C11b Cr2Al in I4/mmm, +1% uniaxial strain along [001] by DFT-LDA => volume 11.9 Å³ per atom
Pt3S2Se2Te2 in P3m1, uniaxial strain ε = +1.5% along [11-20] by rev-vdW-DF2 => volume 21.1 Å³ per atom
Ti2SbBi in R-3m by PET-OMat-S (machine-learned potential) => volume 23.1 Å³ per atom
PtGe2SeTe2 in Imm2 by DFT (PBEsol) => volume 24.0 Å³ per atom
ZrTi2Si2 in P4/mbm, -2% uniaxial strain along [001] by PET-OMat-S (machine-learned potential) => volume 16.2 Å³ per atom
V5Pd in P4/mmm by PET-OMAD-S (machine-learned potential) => volume 13.2 Å³ per atom
MnO in R3m by DFT (PBEsol) (remark: not the ground state) => volume 13.3 Å³ per atom; vs experiment: MnO (Fm-3m): volume 11.02 Å³/atom (diffraction)
PdCoNiAuIn6 in Pm, ε_biax = -1.5% in the (001) plane by r2SCAN meta-GGA => volume 19.0 Å³ per atom